Simulation summary

When a neutral Si-on-Sn antisite in SnSi7 in Pm (under -1% of biaxial strain in the (001) plane ({10-10} on the underlying hexagonal axes), 32-atom cell, Sn-rich) is calculated with GGA-PBE (remark: doubtful: it includes the strain energy of another functional's geometry), the defect formation energy is -1.06 eV.
When a (010)-oriented surface of lanthanum orthotantalate in Cmc21, No. 36 (15.0 Å film) is calculated with GGA-PBE, the ionization energy is 6.12 eV.
We ran GGA-PBE on a neutral Ge vacancy in a sheet of GeI2 (36-atom cell) and found that its computed width of the largest electronic gap close to EF is 2.214 eV and its computed electronic gap between occupied and empty levels is 0.000 eV.
We ran GGA-PBEsol on a (0001)-oriented surface of Cu3Sn in P63/mmc, No. 194 (8.5 Å film) and found that its WF is 4.54 eV.
When a nanosheet of ordered Hf0.5Zr0.5VS4 is calculated with BLYP, the WF is 5.64 eV.
We ran EAM (force field) on L10 NiPd and found that its C44 is 79.23 GPa, its νH is 0.356, its vL (polycrystal) is 4.601 km s⁻¹, its polycrystalline transverse sound velocity is 2.176 km s⁻¹ and its elastic Debye temperature θD is 309.0 K.
We ran GGA-PBEsol on Fe3CoPdNi in Cm, No. 8 and found that its mean atomic volume is 11.6 Å3/atom.
We ran PBE+D3(BJ) on a nanosheet of As4P3Br3 in Cm, No. 8 (2 layers) and found that its cleaving energy is 0.33 J/m².
We ran GGA-PBE on the (11-20) surface of Ga2NP in P3m1 (5.3 Å film) (remark: doubtful: it includes the strain energy of another functional's geometry) and found that its surface energy is 0.56 J/m².
We ran PET-OMAD-S (machine-learned potential) on wurtzite InP in P63mc and found that its mean atomic volume is 25.4 Å3/atom. When InP (F-43m) is measured, the volume is 25.03 Å³/atom (diffraction).
We ran HSE06@PBE on a (100)-oriented surface of hafnium(IV) oxide in P42/nmc, No. 137 (7.2 Å film) and found that its computed Eg is 5.53 eV. In experiments on bulk HfO2 (monoclinic, P21/c), the band gap is 5.8 eV.
When ordered InP0.75As0.25 in I212121, No. 24 is calculated with PET-MAD-S 1.6+D3(BJ) (machine-learned potential), the bulk elastic modulus is 64 GPa.
We ran GGA-PBE on C substituting for N (site 1 of 2) in β-Ge3N4 in P63/m (12.5% C) and found that its net μ_spin per cell is 1 μ_B and its maximum atom-resolved spin moment is 0.832 μ_B.
When a thin film exposing the (10-10) face of NiCu2Al3 (about 7 Å thick ({211} on the underlying cubic axes), with Sn for the outermost Al) is calculated with GGA-PBEsol, the average nearest-neighbour interatomic distance is 2.470 Å, the out-of-plane distance between the outermost atoms is 6.590 Å and the substituent–host nearest-neighbor distance in the film is 2.549 Å.
We ran GGA-PBE on a neutral oxygen vacancy defect (Vac_O) (site 5 of 8) in ordered Sn0.5Si0.375Ge0.125O2 in Imm2, No. 44 (24-atom cell, from the pure elements) and found that its defect formation energy is 3.59 eV.
We ran GGA-PBE on zirconium at the strontium position (Zr_Sr) in SrAl4 in I4/mmm, No. 139 (1 in 5) and found that its DOS within ~0.4 eV of EF is 0.438 states/eV per atom.